Simulation summary

cobalt triphosphide skutterudite | PBE0 | formation energy from the elements -0.49 eV per atom; vs measured: formation enthalpy -48.9 kcal/mol (298 K)
tetragonal La3Si2 (space group P4/mbm) | revTPSS | V/N 27.4 Å3/atom
layered LiVO2 | r²SCAN+D4 | m_spin(V) 1.40 μB
gamma-CuBr (space group F-43m) | rev-vdW-DF2 (remark: without LO-TO splitting) | maximum zone-center phonon frequency (no LO-TO splitting) 130 cm^-1; vs measured: highest zone-centre phonon 138 cm⁻¹ (single crystal, 80 K, Raman)
Cu2O(SO4) (space group C2/m) | B3LYP | formation energy from the elements -1.08 eV per atom; vs measured: formation enthalpy -927.6 kJ/mol (298 K)
TiS3 (space group P21/m), on the r2SCAN+rVV10 structure | G0W0@r²SCAN | computed minimum direct energy gap 1.14 eV; vs measured: band gap 0.9 eV (77 K, photocurrent spectroscopy)
scheelite-type barium tungsten oxide | r²SCAN+D4 | elastic constant C33 87.3 GPa | elastic constant C44 29.3 GPa | elastic constant C66 37.9 GPa
tetragonal Cs2Hg6S7 (space group P4_2nm) | r²SCANh | a 14.120 angstrom | cell parameter along the c axis 4.203 angstrom; vs measured: a = 14.063, c = 4.189 Å (215 K, diffraction)
orthorhombic NaBaP3O9 (space group P2_12_12_1) | BEEF-vdW | formation energy from the elements -2.44 eV per atom
hexagonal caesium manganese bromide (CsMnBr3) (space group P6_3/mmc) | AM05 | K0 11 GPa
γ(H)-Bi2MoO6 | r²SCAN+D3 (remark: D3 may have made this false) | optical dielectric constant 5.18
alpha-BaZn2As2 | HSE06 | a 10.077 angstrom | unit cell dimension b 4.260 angstrom | cell parameter along the c axis 10.905 angstrom; vs measured: a = 10.01, b = 4.246, c = 10.91 Å (diffraction, on the paper's own axes)
trirutile-type magnesium ditantalate | revPBE+D3 | computed bandgap energy 3.00 eV; vs measured: optical gap 4.28 eV (at an unstated temperature, from the absorption edge in transmission, on a single crystal)
post-perovskite calcium iridate | HSE06+D3 | m_spin(Ir) 0.47 μB
Fe3Al (space group Fm-3m) | PBE | formation energy from the elements -0.19 eV per atom; vs measured: formation enthalpy -78 kJ/mol, or -0.202 eV/atom (assessed experimental data)
trigonal caesium antimony bromide (Cs3Sb2Br9) (space group P-3m1) | PBE | V/N 40.9 Å3/atom; vs measured: volume 37.80 Å³/atom (diffraction)
CaSnSiO5 (space group C2/c) | r²SCAN0 | computed bandgap energy 6.74 eV
beta-K2SO4-type thallous selenate | rVV10 | a 7.959 angstrom | unit cell dimension b 6.076 angstrom | cell parameter along the c axis 10.945 angstrom; vs measured: a = 7.939, b = 6.084, c = 10.965 Å (diffraction, on the paper's own axes)
1T-titanium(IV) telluride (space group P-3m1) | PBE | a 3.759 angstrom | cell parameter along the c axis 6.976 angstrom; vs measured: a = 3.766 Å (CdI2 type)
monoclinic manganese tungsten oxide (MnWO4) (space group P2/c) | r²SCAN+rVV10, under hydrostatic pressure | K0 144 GPa; vs measured: bulk modulus 131 GPa (single crystal, high-pressure single-crystal diffraction of Macavei and Schulz)
orthorhombic Cs2Sb (space group Pnma) | r²SCANh | computed minimum direct energy gap 0.97 eV
tetragonal BaNd2ZnO5 (space group I4/mcm) | r²SCAN+rVV10 | formation energy from the elements -3.11 eV per atom
C15 YFe2 (space group Fd-3m) | r²SCAN+D3 | net magnetization 1.23 μB per atom; vs measured: saturation moment per atom 0.97 μB
orthorhombic RbCu2VS4 (space group Ama2) | HSE06+D3 | a 7.202 angstrom | unit cell dimension b 17.754 angstrom | cell parameter along the c axis 5.345 angstrom; vs measured: a = 7.382, b = 18.187, c = 5.413 Å (293 K, diffraction, on the paper's own axes)
tetragonal Ba2ZrS4 (space group I4/mmm) | PBE0 | computed bandgap energy 2.04 eV
SrTa2O6 (space group Pnma), on the r2SCAN structure | G0W0 and the Bethe-Salpeter equation, for the lowest exciton, which may be dark or indirect | computed Eg^opt 4.64 eV; vs measured: band gap 4.4 eV (orthorhombic)
caesium silver bismuth bromide double perovskite | SCAN | a 11.297 angstrom; vs measured: a = 11.27 Å (cubic double perovskite, single crystal, single-crystal X-ray diffraction)
triclinic Hg7InS6Cl5 (space group P-1) | HSE06+D3 | a 7.350 angstrom | unit cell dimension b 10.312 angstrom | cell parameter along the c axis 13.709 angstrom | unit-cell parameter α 108.82 deg | β 104.88 deg | lattice angle γ 94.10 deg
Ti2GeC MAX phase (space group P6_3/mmc) | HSE06 | Debye temperature (ΘD) 640 K; vs measured: Debye temperature 728 K (211 MAX phase, from elastic constants)
monoclinic K2CuGa3Se6 (space group C2/c) | PBE | a 11.197 angstrom | unit cell dimension b 11.228 angstrom | cell parameter along the c axis 21.125 angstrom | β 97.69 deg
EuIr2Si2 (space group I4/mmm) | vdW-DF2 | m_spin(Eu) 6.70 μB
hexagonal calcium zinc oxysulfide (CaZnOS) (space group P6_3mc) | MS2 | V/N 17.2 Å3/atom